hexagonal Li₃P (No. 194), +3% biaxial strain in the (0001) plane, other dimensions held by CHGNet 0.3.0 (machine-learned potential) (remark: without LO-TO splitting) => highest-frequency Γ mode without LO–TO splitting 456 1/cm
GaCuO₂ (No. 33), -1% biaxial strain in the (100) plane by PBEsol (remark: without LO-TO splitting) => highest-frequency Γ mode without LO–TO splitting 684 1/cm; vs measured: unstrained GaCuO2 (rhombohedral delafossite, R-3m): highest zone-centre phonon 729 cm⁻¹ (Raman spectroscopy)
3C-SiC by PET-OMat-S (machine-learned potential) (remark: without LO-TO splitting) => highest-frequency Γ mode without LO–TO splitting 777 1/cm; vs measured: highest zone-centre phonon 797.5 cm⁻¹ (3C (zinc blende), 292 K, FTIR reflectance)
rutile IrO₂ by MACE-MPA-0 (machine-learned potential) (remark: without LO-TO splitting) => highest-frequency Γ mode without LO–TO splitting 661 1/cm; vs measured: highest zone-centre phonon 752 cm⁻¹ (rutile, Raman scattering)